DFT results

RPBE-D3//r2SCAN+rVV10 gives CF3COOH adsorbed on amorphous SiO2 with 4.1 Si-CH3 per nm² (coverage 0.69 per nm², intact) (remark: not checked against measurements; one small patch, and a learned potential made the glass) an adsorption energy (negative if bound) of -0.50 eV. r2SCAN-D4//ωB97X-D3(BJ) predicts that gaseous FeF(CO)4 (name: tetracarbonylfluoroiron) (remark: not checked against measurements; the double hybrid and the other functionals disagree) has an adiabatic electron affinity of 2.67 eV and an anion vertical detachment energy of 3.38 eV. r2SCAN predicts that Ga (gallium) (Cmcm) (axes a < c < b) (remark: the lattice has imaginary phonons at 295 K in one or more functionals) has a lattice constant a of 2.740 Å, a lattice constant b of 7.935 Å and a lattice constant c of 3.338 Å. As measured, it has a = 2.9, b = 8.13, c = 3.17 Å (257 K, diffraction, on the paper's own axes). HSE06 on r2SCAN geometries predicts that an O atom (bonded to 1 In and 3 Zn; 3.70 Å from the defect) at an O vacancy holding one H (charge -1; as H on metal; the missing O was bonded to 2 In and 1 Ga; nearest metals In at 1.9 Å, Ga at 1.9 Å, In at 2.1 Å, Zn at 3.9 Å and Zn at 3.9 Å) in a-InGaZnO4 at a low density of 5.53 g/cm³ (remark: such values missed their lab check; a learned potential made the glass; metals trap two of the electrons, and in HSE06 such forms are almost never as stable as charge +1) has a quadrupole coupling C_Q of ¹⁷O of 2.31 MHz.